DFT results

DFT (PBEsol) gives ScNaTe$_2$ (space group P-42$_1$m) (remark: doubtful) an average ε$_∞$ of 12.45 and a n$_{avg}$ (long-wavelength limit, mean over directions) of 3.528.
PET-OMAD-S (machine-learned potential) predicts that Ga$_2$B$_2$NAs$_3$ (space group Cm) (remark: without LO-TO splitting) has a highest phonon wavenumber at q = 0 (without LO–TO splitting) of 710 cm⁻¹.
v2-sregTM predicts that Sc$_2$HfAlN (space group P4/mmm) (in the Sc$_2$TiAlN lattice) has a DOS near E$_F$ (about ±0.2 eV) of 0.510 states/eV per atom.
DFT (LDA) predicts that PbCdSnS3 (space group P3m1) (+1.5% biaxial strain in the (0001) plane, other dimensions held) has a strain energy of 4.822 meV atom⁻¹ and a ⟨σ$_∥$⟩ (tension positive) of 2.342 GPa.
PET-OMat-S (machine-learned potential) predicts that AgAl$_7$ (space group P4/mmm) has a bulk elastic modulus of 78 GPa.
DFT (LDA) predicts that Ti$_4$AlO$_2$S (space group P-6m2) has an atomic volume of 11.9 Å³ per atom.
DFT (PBEsol) gives silver chromite (space group Cmcm) a net magnetic moment μ of 0.00 Bohr magnetons per atom.
rev-vdW-DF2 predicts that 1T-hafnium diselenide (space group P-3m1) (uniaxial [0001] strain of +0.5%) has a lowest zone-center optical phonon frequency (negative if imaginary) of 93.57 cm⁻¹, a lattice thermal conductivity at 300 K, averaged over x, y and z of 8.116 W/m-K, a κ$_L$ perpendicular to c at 300 K of 11.02 W/m-K, a c-axis κ$_{lat}$ at 300 K of 2.313 W/m-K and an isotopically pure lattice thermal conductivity κ$_{pure}$ at 300 K, averaged over x, y and z of 8.195 W/m-K.
r2SCAN-L predicts that CuSnBi (space group P6$_3$mc) has an atomic volume of 25.3 Å³ per atom.
rVV10 predicts that YPSe$_4$ (space group P-1) (P = 1 GPa) (remark: without LO-TO splitting) has a highest phonon wavenumber at q = 0 (without LO–TO splitting) of 432 cm⁻¹.
hybrid DFT (HSE06) predicts that Ba$_3$SrHf$_4$O$_{12}$ (space group Amm2) (+3.6% biaxial (001) strain at constant perpendicular cell length) has a calculated smallest valence-to-conduction band gap at the same k-point of 4.965 eV.
DFT (r2SCAN) predicts that Ba$_2$MgIn$_3$ (space group Cm) has a shortest Ba–X distance (X in the first shell) of 3.565 Å and a longest Ba–X distance (X = first-shell neighbor) of 4.425 Å.
DFT (r2SCAN) gives Zn4SeTe3 (space group R3m) (remark: without LO-TO splitting) a highest phonon wavenumber at q = 0 (without LO–TO splitting) of 219 cm⁻¹.
DFT (PBEsol) gives polar orthorhombic hafnium oxide (space group Pca2$_1$) (uniaxial [001] strain of -3%) (remark: without LO-TO splitting) a highest phonon wavenumber at q = 0 (without LO–TO splitting) of 739 cm⁻¹. In the lab, unstrained HfO2 (P21/c) shows a highest zone-centre phonon of 773 cm⁻¹ (Raman scattering).
DFT (LDA) predicts that Ga$_2$InB$_2$P$_5$ (space group Cm) has a formation energy of -0.19 eV per atom.
SCAN predicts that TaNb$_2$Cr$_2$Mo (space group Cmmm) (biaxially strained by -1.2% in the (010) plane) has a DOS near E$_F$ (about ±0.2 eV) of 0.738 states/eV per atom.